MgHg<sub>3</sub>SeTe<sub>3</sub> [R3m]
functional: DFT (LDA)
cell volume per atom: 32.1 A^3/atom

MoRh<sub>3</sub>Zn<sub>2</sub> [P4/mmm]
functional: OFR2
electronic DOS in a window of about ±0.2 eV centered on the Fermi energy: 0.619 states/eV per atom

ordered Sn<sub>0.25</sub>Si<sub>0.25</sub>Ge<sub>0.5</sub> [P-4m2], -2.25% (001) biaxial strain
functional: DFT (r2SCAN)
strain-induced change in total energy: 10.49 meV atom⁻¹
average in-plane stress (σ<sub>xx</sub> + σ<sub>yy</sub>)/2 (tensile > 0): -3.011 GPa

Nb<sub>3</sub>Co<sub>2</sub>Cu [P-3m1], +2% [11-20] uniaxial strain
functional: optB88-vdW
cell volume per atom: 14.7 A^3/atom

Cd2Al [P-62m]
functional: HISS
theoretical VBM–CBM gap: 0.00 eV

SrZnSn [P6<sub>3</sub>/mmc]
functional: DFT (r2SCAN)
electronic DOS in a window of about ±0.2 eV centered on the Fermi energy: 0.229 states/eV per atom

HfAlC<sub>2</sub> [P4/mmm], +1.2% [001] uniaxial strain
functional: hybrid DFT (HSE06)
cell volume per atom: 11.5 A^3/atom

2H-WSe2 [P63/mmc], +2.25% biaxial strain in the (0001) plane
functional: GFN1-xTB (tight binding)
theoretical smallest valence-to-conduction band gap at the same k-point: 1.658 eV
lab value: WSe2 (P63/mmc): smallest direct gap 1.69 eV (as the energy of the A exciton, extrapolated to 0 K, by reflectance contrast spectroscopy, on a flake 20 nm thick)

Rb<sub>2</sub>CdGeS<sub>4</sub> [I-4]
functional: SCAN+rVV10
ΔH<sub>f</sub>: -1.03 eV atom⁻¹

Ga<sub>2</sub>AlBN<sub>4</sub> [P-42m], -0.75% (001) biaxial strain
functional: MS2
cell volume per atom: 9.7 A^3/atom

PdF<sub>4</sub> (palladium tetrafluoride) [Fdd2], +1.6% (001) biaxial strain
functional: DFT (r2SCAN)
lowest optical phonon frequency at Γ (imaginary shown as negative): 56.95 cm^-1

BeTe (beryllium telluride) [P4<sub>2</sub>/mnm], +2% strain along [110], no Poisson relaxation
functional: DFT (PBEsol)
static dielectric constant: 8.3